HfSn₃O₈ [Pmmm, orthorhombic], gap: HSE06, wavelength: 589, thickness: 500 by r2SCAN with independent particles and HSE06's gap => polarization anisotropy of the absorption onset 0.52 eV, absorption coefficient at 589 nm 0.00 per μm, theoretical maximum solar cell efficiency for a film 500 nm thick 0.2 %, IPA optical dielectric constant 3.83, Abbe coefficient 35.0
Ba₃Si₄Se [Pnma, orthorhombic], gap: HSE06, wavelength: 589, thickness: 500 by r2SCAN with independent particles and HSE06's gap => polarization anisotropy of the absorption onset 0.22 eV, absorption coefficient at 589 nm 4.05 per μm, theoretical maximum solar cell efficiency for a film 500 nm thick 21.3 %, IPA optical dielectric constant 8.75
NaCa₆GdF₁₆ [P6̄m2, hexagonal], gap: HSE06, wavelength: 589, thickness: 500 by r2SCAN with independent particles and HSE06's gap => polarization anisotropy of the absorption onset 0.05 eV, absorption coefficient at 589 nm 0.00 per μm, theoretical maximum solar cell efficiency for a film 500 nm thick 0.0 %, IPA optical dielectric constant 2.25, Abbe coefficient 109.6
AuRhS₂ [R3̄m, rhombohedral], gap: HSE06, wavelength: 589, thickness: 500 by r2SCAN+rVV10 with independent particles and HSE06's gap => polarization anisotropy of the absorption onset 0.00 eV, absorption coefficient at 589 nm 0.00 per μm, theoretical maximum solar cell efficiency for a film 500 nm thick 10.0 %, IPA optical dielectric constant 10.68
Cd₂₇Be₆Ga₂S₃₅ [P1, triclinic], gap: own, wavelength: 589, thickness: 500 by r2SCAN with independent particles and r2SCANh's gap => polarization anisotropy of the absorption onset 0.00 eV, absorption coefficient at 589 nm 1.37 per μm, theoretical maximum solar cell efficiency for a film 500 nm thick 21.0 %, IPA optical dielectric constant 5.75
LiF, gap: HSE06, wavelength: 589, thickness: 500 by r2SCAN+rVV10 with independent particles and HSE06's gap => polarization anisotropy of the absorption onset 0.00 eV, absorption coefficient at 589 nm 0.00 per μm, theoretical maximum solar cell efficiency for a film 500 nm thick 0.0 %, IPA optical dielectric constant 1.93, Abbe coefficient 140.2; vs experimental value: electronic permittivity 1.9 (table mostly at 300 K)
Sr₂SbAs₃O₁₂ [P3̄1m, trigonal], gap: HSE06, wavelength: 589, thickness: 500 by r2SCAN with independent particles and HSE06's gap => polarization anisotropy of the absorption onset 0.19 eV, absorption coefficient at 589 nm 0.00 per μm, theoretical maximum solar cell efficiency for a film 500 nm thick 0.0 %, IPA optical dielectric constant 3.17, Abbe coefficient 55.0
Dy₃InSe₆ [Pnnm, orthorhombic], gap: HSE06, wavelength: 589, thickness: 500 by r2SCAN with independent particles and HSE06's gap => polarization anisotropy of the absorption onset 0.24 eV, absorption coefficient at 589 nm 2.77 per μm, theoretical maximum solar cell efficiency for a film 500 nm thick 20.2 %, IPA optical dielectric constant 8.54
Zn₁₆ReP₇N₂₄ [Pm, monoclinic], gap: own, wavelength: 589, thickness: 500 by r2SCAN with independent particles and r2SCANh's gap => polarization anisotropy of the absorption onset 0.42 eV, absorption coefficient at 589 nm 0.02 per μm, theoretical maximum solar cell efficiency for a film 500 nm thick 4.0 %, IPA optical dielectric constant 5.10
wurtzite GaAs, gap: HSE06, wavelength: 589, thickness: 500 by r2SCAN with independent particles and HSE06's gap => polarization anisotropy of the absorption onset 0.17 eV, absorption coefficient at 589 nm 4.16 per μm, theoretical maximum solar cell efficiency for a film 500 nm thick 29.3 %, IPA optical dielectric constant 10.26; vs experimental value: GaAs (cubic, F-43m): electronic permittivity 10.9
antifluorite Li₂O, gap: HSE06, wavelength: 355, thickness: 500 by r2SCAN with independent particles and HSE06's gap => polarization anisotropy of the absorption onset 0.00 eV, absorption coefficient at 355 nm 0.00 per μm, theoretical maximum solar cell efficiency for a film 500 nm thick 0.0 %, IPA optical dielectric constant 2.60, Abbe coefficient 54.0; vs experimental value: electronic permittivity 2.68 (infrared reflectivity)
LiPa₃O₈ [Pm3̄m, cubic], gap: HSE06, wavelength: 589, thickness: 500 by r2SCAN with independent particles and HSE06's gap => polarization anisotropy of the absorption onset 0.00 eV, absorption coefficient at 589 nm 0.00 per μm, theoretical maximum solar cell efficiency for a film 500 nm thick 0.0 %, IPA optical dielectric constant 4.91, Abbe coefficient 26.8